[r²SCAN] chalcopyrite AgAlTe2: C44 = 24.31 GPa, ν_VRH = 0.333, polycrystalline P-wave velocity = 3.671 km s⁻¹, isotropic aggregate VS = 1.836 km s⁻¹, Debye temperature from elastic wave velocities = 195.9 K
[MEAM (force field)] MnFe2Ni in P4/mmm, no. 123: C44 = 69.75 GPa, ν_VRH = 0.356, polycrystalline P-wave velocity = 5.396 km s⁻¹, isotropic aggregate VS = 2.549 km s⁻¹, Debye temperature from elastic wave velocities = 375.0 K
[PET-MAD-S 1.6 (machine-learned potential)] HfTi2N3 in P-3m1, no. 164: C44 = 183.7 GPa, ν_VRH = 0.239, polycrystalline P-wave velocity = 7.139 km s⁻¹, isotropic aggregate VS = 4.181 km s⁻¹, Debye temperature from elastic wave velocities = 634.6 K
[SevenNet-0 (machine-learned potential)] CoNiCu in P3m1, no. 156: C44 = 35.43 GPa
[MACE-MPA-0 (machine-learned potential)] BaSrZrPbO6 in P4_2/mmc, no. 131: C44 = 58.96 GPa, maximum zone-centre phonon frequency ω_max of the modelled cell = 726.9 cm^-1, ν_VRH = 0.273, polycrystalline P-wave velocity = 5.764 km s⁻¹, isotropic aggregate VS = 3.220 km s⁻¹, Debye temperature from elastic wave velocities = 427.2 K
[PET-MAD-S 1.6 (machine-learned potential)] Sr3Sc2S6 in I4/mmm, no. 139: C44 = 13.70 GPa, maximum zone-centre phonon frequency ω_max of the modelled cell = 431.2 cm^-1
[rigid-ion Morse (force field)] α-cristobalite SiO2: C44 = 69.62 GPa; vs expt.: C44 = 67.2 GPa (single crystal, Brillouin scattering)
[MACE-MPA-0 (machine-learned potential)] InGaO3 in R32, no. 155: C44 = 66.25 GPa, ν_VRH = 0.318, polycrystalline P-wave velocity = 6.346 km s⁻¹, isotropic aggregate VS = 3.280 km s⁻¹, Debye temperature from elastic wave velocities = 483.6 K
[PBE+D3(BJ)] InGaAl2P4 in R3m, no. 160: C44 = 37.58 GPa
[PET-OMat-S (machine-learned potential)] lonsdaleite (C) in P63/mmc: C44 = 465.8 GPa, ν_VRH = 0.067, polycrystalline P-wave velocity = 17.93 km s⁻¹, isotropic aggregate VS = 12.21 km s⁻¹, Debye temperature from elastic wave velocities = 2214 K; vs expt.: C (diamond, Fd-3m): Poisson's ratio = 0.07 (indenter), longitudinal speed of sound = 17.5 km/s, transverse speed of sound = 12.8 km/s, Debye temperature = 1860 K
[GGA-PBE] MoO3 in P4/nmm, no. 129 (remark: doubtful): C44 = 35.08 GPa, ν_VRH = 0.200, polycrystalline P-wave velocity = 6.223 km s⁻¹, isotropic aggregate VS = 3.812 km s⁻¹, Debye temperature from elastic wave velocities = 511.0 K; vs expt.: MoO3 (Pnma): Debye temperature = 340 K (calorimetric, specific heat)
[EAM (force field)] PtNi2CuAl6 in P3m1: C44 = 17.18 GPa, ν_VRH = 0.439, polycrystalline P-wave velocity = 4.122 km s⁻¹, isotropic aggregate VS = 1.358 km s⁻¹, Debye temperature from elastic wave velocities = 183.3 K
[GFN1-xTB (tight binding)] Si2SnGe in P31m: C44 = 24.91 GPa, ν_VRH = 0.318, empirically estimated Vickers hardness = 4.828 GPa, polycrystalline P-wave velocity = 5.377 km s⁻¹, isotropic aggregate VS = 2.778 km s⁻¹, Debye temperature from elastic wave velocities = 317.5 K
[PET-OMat-S (machine-learned potential)] RhCoAl2 in P4/mmm, no. 123: C44 = 118.2 GPa, ν_VRH = 0.271, polycrystalline P-wave velocity = 6.604 km s⁻¹, isotropic aggregate VS = 3.703 km s⁻¹, Debye temperature from elastic wave velocities = 527.4 K
[PET-OMAD-S (machine-learned potential)] Ga3Al2As4Sb in R3m, no. 160: C44 = 30.15 GPa, ν_VRH = 0.259, empirically estimated Vickers hardness = 5.177 GPa
[GGA-PBE] MgCd2Pr in Fm-3m, no. 225: C44 = 32.23 GPa, maximum local spin moment = 2.098 μB, mixing enthalpy with respect to Fm-3m Mg3Pr and Fm-3m Cd3Pr = -99.51 meV atom⁻¹, ν_VRH = 0.293, polycrystalline P-wave velocity = 3.486 km s⁻¹, isotropic aggregate VS = 1.887 km s⁻¹
[r2SCAN+D3(BJ)] ScInN2 in P3m1: C44 = 53.78 GPa, ν_VRH = 0.346, polycrystalline P-wave velocity = 6.325 km s⁻¹, isotropic aggregate VS = 3.070 km s⁻¹, Debye temperature from elastic wave velocities = 418.5 K
[MACE-MPA-0 (machine-learned potential)] NaLiTa2O6 in R3: C44 = 19.72 GPa, maximum zone-centre phonon frequency ω_max of the modelled cell = 791.8 cm^-1, ν_VRH = 0.281, polycrystalline P-wave velocity = 4.298 km s⁻¹, isotropic aggregate VS = 2.372 km s⁻¹, Debye temperature from elastic wave velocities = 338.9 K
[GGA-PBE] GaAlSbBi in R3m, no. 160 (remark: doubtful): C44 = 20.76 GPa, ν_VRH = 0.266, polycrystalline P-wave velocity = 3.585 km s⁻¹, isotropic aggregate VS = 2.024 km s⁻¹, Debye temperature from elastic wave velocities = 211.7 K
[PET-MAD-S 1.6 (machine-learned potential)] SnSi5C6 in P3m1: C44 = 125.6 GPa
[GGA-PBE] Mg4SnSi3N8 in R3m, no. 160: C44 = 52.15 GPa, maximum zone-centre phonon frequency ω_max of the modelled cell = 969.6 cm^-1, mixing enthalpy with respect to R3m MgSnN2 and R3m MgSiN2 = 16.78 meV atom⁻¹, ν_VRH = 0.282, polycrystalline P-wave velocity = 7.935 km s⁻¹, isotropic aggregate VS = 4.373 km s⁻¹
[PET-OMat-S+D3(BJ) (machine-learned potential)] TiSiC2 in P6_3mc, no. 186: C44 = 53.43 GPa, ν_VRH = 0.317, polycrystalline P-wave velocity = 8.975 km s⁻¹, isotropic aggregate VS = 4.645 km s⁻¹, Debye temperature from elastic wave velocities = 683.6 K
[MACE-MPA-0 (machine-learned potential)] Pb3Sn2SSe4 in R3m: C44 = 31.36 GPa, ν_VRH = 0.303, polycrystalline P-wave velocity = 3.229 km s⁻¹, isotropic aggregate VS = 1.717 km s⁻¹, Debye temperature from elastic wave velocities = 186.7 K
[PET-OMAD-S (machine-learned potential)] MoSiC2 in P-4m2, no. 115: C44 = 60.33 GPa, ν_VRH = 0.391